DFT results

We ran r²SCAN on Al₄NP₂Sb (No. 156) (at the lattice parameters of Ga₄NP₂Sb) (remark: without LO-TO splitting) and found that its highest phonon wavenumber at q = 0 (without LO–TO splitting) is 716 cm-1.
When Hf₂AlN₃ (No. 71) is calculated with PET-OMat-S (machine-learned potential) (remark: without LO-TO splitting), the highest phonon wavenumber at q = 0 (without LO–TO splitting) is 644 cm-1.
We ran PBEsol on Al5As2Sb3 (Imm2) (remark: without LO-TO splitting) and found that its highest phonon wavenumber at q = 0 (without LO–TO splitting) is 343 cm-1.
When HfCl4 (I-42m) is calculated with rVV10 (remark: without LO-TO splitting), the highest phonon wavenumber at q = 0 (without LO–TO splitting) is 368 cm-1.
When CdZn₂SSe₂ (No. 8) (+1% uniaxial strain parallel to [100]) is calculated with r²SCAN (remark: without LO-TO splitting), the highest phonon wavenumber at q = 0 (without LO–TO splitting) is 295 cm-1.
When AgZn2InO4 (I-42m) (-3% uniaxial strain along [110], other dimensions held) is calculated with PET-MAD-S 1.6 (machine-learned potential) (remark: without LO-TO splitting), the highest phonon wavenumber at q = 0 (without LO–TO splitting) is 599 cm-1.
We ran PBEsol on In₆PSb₅ (No. 21) (remark: without LO-TO splitting) and found that its highest phonon wavenumber at q = 0 (without LO–TO splitting) is 284 cm-1.
We ran r²SCAN on greenockite (CdS) (remark: without LO-TO splitting) and found that its highest phonon wavenumber at q = 0 (without LO–TO splitting) is 295 cm-1. Measurements on CdS (F-43m) find a highest zone-centre phonon of 246 cm⁻¹ (film, 4.1 nm, 100 K, in situ resonant Raman).
We ran MACE-MPA-0 (machine-learned potential) on Cu3O (P6322) (on the lattice of Cu3N) (remark: without LO-TO splitting) and found that its highest phonon wavenumber at q = 0 (without LO–TO splitting) is 383 cm-1.
We ran SevenNet-l3i5 (machine-learned potential) on Al₂SeSTe (No. 9) (at the lattice parameters of Ga₂SeSTe) (remark: without LO-TO splitting) and found that its highest phonon wavenumber at q = 0 (without LO–TO splitting) is 423 cm-1.
We ran r²SCAN on ordered In₀.₂₅Al₀.₇₅P₀.₅Sb₀.₅ (No. 115) (at the lattice parameters of InGa₃P₂Sb₂) (remark: without LO-TO splitting) and found that its highest phonon wavenumber at q = 0 (without LO–TO splitting) is 394 cm-1.
When PdInSn (No. 216) is calculated with LDA (remark: without LO-TO splitting), the highest phonon wavenumber at q = 0 (without LO–TO splitting) is 154 cm-1.
We ran HSE06 on FeIr7 (Fm-3m) (at 20 GPa) (remark: not the ground state; without LO-TO splitting) and found that its highest phonon wavenumber at q = 0 (without LO–TO splitting) is 246 cm-1.
We ran PBEsol on ordered In₀.₄Ga₀.₆As₀.₈Sb₀.₂ (No. 8) (at the lattice parameters of In₂Al₃As₄Sb) (remark: without LO-TO splitting) and found that its highest phonon wavenumber at q = 0 (without LO–TO splitting) is 250 cm-1.
When K₂AuAs (No. 63) is calculated with r²SCAN (remark: without LO-TO splitting), the highest phonon wavenumber at q = 0 (without LO–TO splitting) is 211 cm-1.
We ran r²SCAN on Ba4SSe3 (R-3m) (remark: without LO-TO splitting) and found that its highest phonon wavenumber at q = 0 (without LO–TO splitting) is 213 cm-1.
We ran PBEsol on VMo₂ (No. 63) (remark: without LO-TO splitting) and found that its highest phonon wavenumber at q = 0 (without LO–TO splitting) is 300 cm-1.
We ran PET-OMAD-S (machine-learned potential) on ScZr2Mg (I-4m2) (remark: without LO-TO splitting) and found that its highest phonon wavenumber at q = 0 (without LO–TO splitting) is 263 cm-1.
We ran r²SCAN on TiWPtAl₃ (No. 38) (remark: without LO-TO splitting) and found that its highest phonon wavenumber at q = 0 (without LO–TO splitting) is 380 cm-1.
We ran PET-OMAD-S (machine-learned potential) on ScZrW4 (F-43m) (-2.25% biaxial strain in the (111) plane) (remark: without LO-TO splitting) and found that its highest phonon wavenumber at q = 0 (without LO–TO splitting) is 279 cm-1.
We ran HSE06+D3 on HHgCl₃ (No. 2) (P = 1.5 GPa) (remark: without LO-TO splitting) and found that its highest phonon wavenumber at q = 0 (without LO–TO splitting) is 2725 cm-1.
We ran PET-OMAD-S (machine-learned potential) on Sr₃VPO₈ (No. 160) (P = 2.5 GPa) (remark: without LO-TO splitting) and found that its highest phonon wavenumber at q = 0 (without LO–TO splitting) is 1009 cm-1.
When La₃SnO (No. 221) (-1.6% isotropic strain within the (001) plane) is calculated with LDA (remark: without LO-TO splitting), the highest phonon wavenumber at q = 0 (without LO–TO splitting) is 407 cm-1.
When GaGe₂Sb (No. 122) (P = 6 GPa) is calculated with PBEsol (remark: without LO-TO splitting), the highest phonon wavenumber at q = 0 (without LO–TO splitting) is 305 cm-1.